DFT results

We ran PET-OMat-S (machine-learned potential) on Au2CdS4Sn (Pmn21) and found that its cell volume per atom is 26.4 Å³ per atom.

We ran r²SCAN+D3(BJ) on BrH phase III (Cmc21) (under biaxial strain of -2.4% in the (001) plane) (remark: doubtful) and found that its cell volume per atom is 21.3 Å³ per atom. Measurements on unstrained BrH (Cmc21) find a volume of 23.36 Å³/atom (diffraction).

When HgGaF5 (Immm) is calculated with r²SCANh, the calculated band gap Eg is 3.61 eV.

When Li2NiO2 (P-3m1) (up-up-down magnetic order) is calculated with PBEsol+U, the magnetization M is 0.13 μB/atom.

We ran r2SCAN on Hf3Si5C8 (P3m1) and found that its ρ_calc is 6.479 g cm⁻³, its ⟨dNN⟩ is 1.938 Å, its lattice parameter a is 3.244 Å, its lattice parameter c is 21.71 Å and its average nearest-neighbor distance at the 4-coordinate Hf site is 2.113 Å.

When Cd2Hg2SSe3 (R3m) is calculated with Stillinger-Weber (force field), the lowest optical phonon frequency at Γ (imaginary shown as negative) is 37.68 cm^-1.

When BiCa2NbO6 (C2/m) is calculated with r2SCAN, the compression modulus is 142 GPa.

When Cu5Mo (Cmmm) is calculated with LDA, the density of states within about 0.2 eV of the Fermi energy is 0.522 states/eV per atom.

When NpPd2Si2 (I4/mmm) is calculated with LDA (remark: not the ground state), the magnetization M is 0.73 μB/atom.

We ran SevenNet-0 (machine-learned potential) on Ag2Mg3SnZr2 (Fmmm) (remark: without LO-TO splitting) and found that its highest Γ-point phonon frequency is 249 cm^-1.

When CoPdSi (P63/mmc) is calculated with PBEsol, the calculated band gap Eg is 0.00 eV.

We ran PET-OMAD-S+D3(BJ) (machine-learned potential) on S2SeY2 (Immm) and found that its isotropic shear modulus μ (Hill approximation) is 26.03 GPa, its VRH Young's modulus is 66.47 GPa, its highest Γ-point phonon frequency of the simulation cell is 315.0 cm^-1, its ν_VRH is 0.277, its polycrystalline longitudinal sound velocity is 4.498 km s⁻¹ and its transverse wave speed cT in a polycrystalline solid is 2.500 km s⁻¹.

We ran r2SCAN on Fe6InGe (P4/mmm) and found that its ρ_calc is 8.320 g cm⁻³, its ⟨dNN⟩ is 2.589 Å, its lattice parameter a is 3.768 Å, its lattice parameter c is 7.343 Å and its average nearest-neighbor distance at the 12-coordinate In site is 2.688 Å.

We ran r2SCAN on Cu3SeF8 (C222) and found that its cell volume per atom is 14.1 Å³ per atom.

When Al6NiTi (C2/m) (C2/m chemical order, 50% hetero-pairs) is calculated with LDA, the density of states within about 0.4 eV of the Fermi energy is 0.445 states/eV per atom.

We ran rVV10 on C15H26O3S (P1) (P = 1.5 GPa) and found that its longest center-to-vertex distance in the O coordination polyhedron is 1.550 Å and its volume change is -9.155 %.

We ran r2SCAN on Np2Rh2Zn (P4/mbm) and found that its enthalpy of formation is -0.51 eV/atom.

We ran r2SCAN on AlO4Ta (Cmc21) and found that its cell volume per atom is 11.9 Å³ per atom. When AlO4Ta (C2/m) is measured, the volume is 11.73 Å³/atom (diffraction).

When Ca3O6W (Fm-3m) (P = 3 GPa) is calculated with r2SCAN, the cell volume per atom is 13.5 Å³ per atom. Measurements on Ca3O6W (P21/c) at ambient pressure find a volume of 12.91 Å³/atom (diffraction).

When Ca2Ni3Pt (R-3m) is calculated with PBEsol, the C33 is 206.7 GPa, the C44 is 54.38 GPa, the ν_VRH is 0.302, the polycrystalline longitudinal sound velocity is 4.867 km s⁻¹, the transverse wave speed cT in a polycrystalline solid is 2.592 km s⁻¹ and the Debye characteristic temperature from elastic data is 345.1 K.

We ran N12 on AlCu2ScSe4 (I-42m) and found that its cell volume per atom is 22.4 Å³ per atom.

When CuSb3Ti2 (P-4m2) (in the unit cell of CuTa2Sb3) is calculated with WC, the density of states within about 0.2 eV of the Fermi energy is 0.794 states/eV per atom.

When Ni4O8SiSn (F-43m) (parallel magnetic moments) is calculated with PBEsol, the largest local spin magnetic moment μ_spin is 1.538 μ_B.

When Ag2HgSnSe4 (Pmn21) is calculated with MACE-MPA-0 (machine-learned potential), the cell volume per atom is 29.3 Å³ per atom. As measured, Ag2HgSnSe4 (Pmn21) has a volume of 27.13 Å³/atom (diffraction).

When CoGePtSi (Pm) (in the unit cell of PtPdGeSi) is calculated with SCAN, the density of states within about 0.2 eV of the Fermi energy is 0.291 states/eV per atom.

When NbPt3 (P21/m) (P = 5 GPa) is calculated with HSE06, the density of states within about 0.4 eV of the Fermi energy is 0.312 states/eV per atom.

When Ru2TaZr (P4/mmm) (+1.2% [100] uniaxial strain) is calculated with PBEsol, the cell volume per atom is 16.2 Å³ per atom.

We ran optPBE-vdW on AlMn2 (I4/mmm) (under biaxial strain of -0.5% in the (110) plane) and found that its cell volume per atom is 11.5 Å³ per atom.

When Au2Pb3 (P63/mmc) is calculated with AM05, the cell volume per atom is 26.4 Å³ per atom.

When HfZrTi2Pd4Cu4Ga4 (I-42m) (at 2.5 GPa) is calculated with r2SCAN, the density of states within about 0.4 eV of the Fermi energy is 0.398 states/eV per atom.

We ran r2SCAN on Au6PdTi (C2/m) (+2% [100] uniaxial strain) and found that its cell volume per atom is 17.0 Å³ per atom.

When Ge2HfO8Zr (P-42m) is calculated with SevenNet-l3i5 (machine-learned potential), the cell volume per atom is 11.0 Å³ per atom.